DFT results

Na2YBiSb (P4/nmm, tetragonal)
functional: PET-OMat-S (machine-learned potential)
lowest optical phonon at the zone centre (negative if imaginary): -45.40 cm⁻¹

Hf2N2S (P63/mmc), -3% biaxial strain in the (0001) plane
functional: DFT (PBEsol)
lowest optical phonon at the zone centre (negative if imaginary): 55.56 cm⁻¹

Hf2SSe3, sheet, +1.5% biaxial strain in its plane
functional: DFT (PBE)
lowest optical phonon at the zone centre (negative if imaginary): 31.43 cm⁻¹

HfSnO4 (Cmmm, orthorhombic), +2.4% uniaxial strain along [001], other dimensions held
functional: DFT (PBEsol)
lowest optical phonon at the zone centre (negative if imaginary): 113.9 cm⁻¹

tin(IV) sulfide (SnS2), ultrathin sheet, +4.5% biaxial strain in its plane
functional: DFT (LDA)
lowest optical phonon at the zone centre (negative if imaginary): 189.9 cm⁻¹

MoReS4, ultrathin sheet, -0.8% biaxial strain in its plane
functional: DFT (PBE)
lowest optical phonon at the zone centre (negative if imaginary): 110.6 cm⁻¹

LaZn2 (P6/mmm, hexagonal), +0.75% shear strain between [1-100] and [0001]
functional: PET-OMat-S (machine-learned potential)
lowest optical phonon at the zone centre (negative if imaginary): 110.3 cm⁻¹

TlAl2CP (P4mm, tetragonal)
functional: DFT (LDA)
lowest optical phonon at the zone centre (negative if imaginary): 70.39 cm⁻¹

strontium titanium oxide (SrTiO3) (Amm2, orthorhombic), on the lattice of BaTiO3
functional: DFT (PBE)
lowest optical phonon at the zone centre (negative if imaginary): -63.06 cm⁻¹
mean electronic relative permittivity: 5.297
long-wavelength refractive index (mean over directions): 2.301
experiment: unstrained SrTiO3 (cubic perovskite, Pm-3m): electronic permittivity 5.1 (single crystal, ellipsometry); unstrained SrTiO3 (cubic, Pm-3m): refractive index 2.38 (at 656.3 nm)

Sc4InAlN6 (C2/m, monoclinic), +2% uniaxial strain along [001]
functional: DFT (PBE)
lowest optical phonon at the zone centre (negative if imaginary): 125.1 cm⁻¹

Ni7Ge2Si2 (P3m1)
functional: SevenNet-l3i5 (machine-learned potential)
lowest optical phonon at the zone centre (negative if imaginary): 46.99 cm⁻¹

Hg2SSe (R-3m, rhombohedral)
functional: PET-MAD-S 1.6 (machine-learned potential)
lowest optical phonon at the zone centre (negative if imaginary): -122.4 cm⁻¹

scheelite-type potassium tetraoxotechnetate(VII), at 3 GPa
functional: DFT (r2SCAN)
lowest optical phonon at the zone centre (negative if imaginary): 77.27 cm⁻¹

cadmium(II) fluoride (CdF2), ultrathin sheet, +3.2% uniaxial strain along a shortest lattice vector
functional: RPBE
lowest optical phonon at the zone centre (negative if imaginary): 210.3 cm⁻¹

HfSiN2O (Cm)
functional: SevenNet-0 (machine-learned potential)
lowest optical phonon at the zone centre (negative if imaginary): 124.5 cm⁻¹

hexagonal close-packed metallic rhodium
functional: revPBE
lowest optical phonon at the zone centre (negative if imaginary): 144.5 cm⁻¹

YAl2InN4 (I-4m2, tetragonal)
functional: MACE-MPA-0 (machine-learned potential)
lowest optical phonon at the zone centre (negative if imaginary): -325.2 cm⁻¹

cubic perovskite sodium metaantimonate
functional: MACE-MPA-0 (machine-learned potential)
lowest optical phonon at the zone centre (negative if imaginary): 68.02 cm⁻¹

L10 NiFe, at 3 GPa
functional: MACE-MPA-0 (machine-learned potential)
lowest optical phonon at the zone centre (negative if imaginary): 173.4 cm⁻¹

NaMgPO3 (Cmcm, orthorhombic)
functional: MACE-MPA-0 (machine-learned potential)
lowest optical phonon at the zone centre (negative if imaginary): -604.7 cm⁻¹

MoSi2-type Au2Al (I4/mmm), -3% uniaxial strain along [001]
functional: EAM (force field)
lowest optical phonon at the zone centre (negative if imaginary): 94.36 cm⁻¹

HfMoN2 (P-6m2, hexagonal), +2% biaxial strain in the (0001) plane, other dimensions held
functional: PET-MAD-S 1.6 (machine-learned potential)
lowest optical phonon at the zone centre (negative if imaginary): 109.5 cm⁻¹

MoSnS4 (P-6m2, hexagonal)
functional: rVV10
lowest optical phonon at the zone centre (negative if imaginary): -25.80 cm⁻¹

SiGe (Pmna, orthorhombic), -3% biaxial strain in the (001) plane, other dimensions held
functional: GFN1-xTB (tight binding)
lowest optical phonon at the zone centre (negative if imaginary): 51.89 cm⁻¹

hexagonal gallium(III) phosphide, +1.5% biaxial strain in the (0001) plane, other dimensions held
functional: DFT (PBE)
lowest optical phonon at the zone centre (negative if imaginary): 78.24 cm⁻¹

Sc3InAlN5 (Cm), on the lattice of Sc3GaAlN5
functional: DFT (PBEsol)
lowest optical phonon at the zone centre (negative if imaginary): 146.7 cm⁻¹
mean electronic relative permittivity: 9.009
long-wavelength refractive index (mean over directions): 3.002

Ir2Si3 (P-3m1, trigonal)
functional: SevenNet-l3i5 (machine-learned potential)
lowest optical phonon at the zone centre (negative if imaginary): 57.11 cm⁻¹

AlI3O9 (P6_3, hexagonal)
functional: DFT (PBEsol)
lowest optical phonon at the zone centre (negative if imaginary): 75.21 cm⁻¹
mean electronic relative permittivity: 4.465
long-wavelength refractive index (mean over directions): 2.113
birefringence (extraordinary less ordinary index): -0.077

In2AlAs2Sb (P3m1, trigonal), -2.4% biaxial strain in the (0001) plane
functional: MACE-MPA-0 (machine-learned potential)
lowest optical phonon at the zone centre (negative if imaginary): 29.07 cm⁻¹

AgLiZnS2 (I-4m2, tetragonal)
functional: DFT (PBEsol)
lowest optical phonon at the zone centre (negative if imaginary): -56.68 cm⁻¹

CuAu-type InGaAs2, at 3 GPa
functional: PET-MAD-S 1.6 (machine-learned potential)
lowest optical phonon at the zone centre (negative if imaginary): 61.33 cm⁻¹

Mo2RuCo (P4/mmm, tetragonal)
functional: DFT (r2SCAN)
lowest optical phonon at the zone centre (negative if imaginary): 140.1 cm⁻¹